Calculated properties

- La3ScS4 (space group Cmmm, no. 65): DFT-PBEsol lowest ω_opt(Γ) (< 0 if imaginary) 84.61 1/cm, λ_ep 0.465, electronic mean free path ℓ at 300 K 5.968 nm
- Ca3ZnAl3Ga2 (space group P-62m, no. 189), same cell size and shape as Ca3ZnAl3Sn2: DFT (r2SCAN) electrical resistivity at 300 K 48 μΩ·cm
- CaPtSi2 (space group P63/mmc, no. 194): DFT-PBEsol B_0 79 GPa
- Sr2IrGe (space group Amm2, no. 38): DFT (r2SCAN) length of lattice vector a 4.326 Å, b 4.794 Å, lattice constant c 10.85 Å, density ρ 6.497 g/cm^3, average distance from each atom to its closest neighbor 2.798 Å
- Hf2SnPtSe8 (space group P2/m, no. 10): r2SCAN+rVV10 electronic DOS in a window of about ±0.4 eV centered on the Fermi energy 0.225 states/eV per atom
- SnGe3Si6 (space group R3m, no. 160): DFT-PBEsol stiffness matrix element C44 44.52 GPa, Poisson's ratio (Voigt–Reuss–Hill average) 0.246, empirically estimated Vickers hardness 7.086 GPa, aggregate compressional wave velocity V_P 6.060 km/s, transverse elastic wave velocity in the polycrystal 3.517 km/s, elastic Debye temperature θ_D 414.0 K
- Ti4Se7S (space group Cm, no. 8): rVV10 formation enthalpy -1.1 eV atom⁻¹
- Cs2PoBrCl5 (space group I4mm, no. 107), under biaxial strain of +2% in the (100) plane: DFT (r2SCAN) lattice constant c 10.90 Å, density ρ 3.799 g/cm^3, average distance from each atom to its closest neighbor 2.890 Å, minimum distance from Cl to its nearest neighbors 2.615 Å, longest center-to-vertex distance in the Cl coordination polyhedron 2.621 Å, ε_zz (z normal to the (100) plane) -1.072 %
- CaAl2Te4 (space group I422, no. 97): DFT-PBEsol formation enthalpy -0.7 eV atom⁻¹
- NbMoGe4 (space group C2/m, no. 12): r2SCAN+SOC formation enthalpy -0.2 eV atom⁻¹
- Mg2Zn3S4Se (space group R3m): DFT-PBEsol B_0 66 GPa
- Fe2Co3Pd (space group P4mm, no. 99): r2SCAN+rVV10 total magnetic moment per atom 2.0 μB/atom
- orthorhombic cesium lead bromide, +0.8% uniaxial strain parallel to [001]: PET-OMat-S (machine-learned potential) average volume per atom 41 A^3/atom [experimental value: unstrained CsPbBr3 (Pnma): volume 39.66 Å³/atom (293 K, diffraction)]
- SnPbGe2Si8 (space group P1, no. 1), +2.4% biaxial strain in (010), no Poisson relaxation: DFT (r2SCAN) average distance from each atom to its closest neighbor 2.436 Å, minimum distance from Ge to its nearest neighbors 2.437 Å, longest center-to-vertex distance in the Ge coordination polyhedron 2.758 Å
- D019 WCo3, under biaxial strain of -1.5% in the (10-10) plane: DFT (r2SCAN) total magnetic moment per atom 0.3 μB/atom
- TiIr5P (space group P4/mmm, no. 123): DFT (r2SCAN) electronic DOS in a window of about ±0.2 eV centered on the Fermi energy 0.453 states/eV per atom
- MgCd3SSe3 (space group R3m, no. 160): DFT-PBEsol formation enthalpy -0.7 eV atom⁻¹
- Ag2UO4 (space group I4/mmm, no. 139): hybrid DFT (HSE06) stiffness matrix element C13 65.18 GPa, stiffness matrix element C33 144.2 GPa, stiffness matrix element C44 13.84 GPa, Poisson's ratio (Voigt–Reuss–Hill average) 0.372
- Hf3ZrO2S2 (space group P3m1, no. 156): DFT-PBEsol (remark: without LO-TO splitting) highest Γ-point phonon frequency 396 1/cm
- Ag4TiGeS6 (space group P1): r2SCAN+SOC formation enthalpy -0.6 eV atom⁻¹
- ZnSiSe3 (space group R-3): hybrid DFT (HSE06) theoretical band gap E_g 1.7 eV
- Cs2ZnI3Cl (space group Immm, no. 71): DFT-PBEsol theoretical minimum direct band gap 1.966 eV
- LiY2O3H (space group Immm, no. 71): DFT-PBEsol formation enthalpy -2.7 eV atom⁻¹
- CaMnCr4Se8 (space group F-43m, no. 216), under uniaxial strain of +1% in the [111] direction, other dimensions fixed: hybrid DFT (HSE06) highest spin moment of any atom 4.569 μB, energy relative to the unstrained structure 0.745 meV/atom, uniaxial stress σ (positive in tension) 1.030 GPa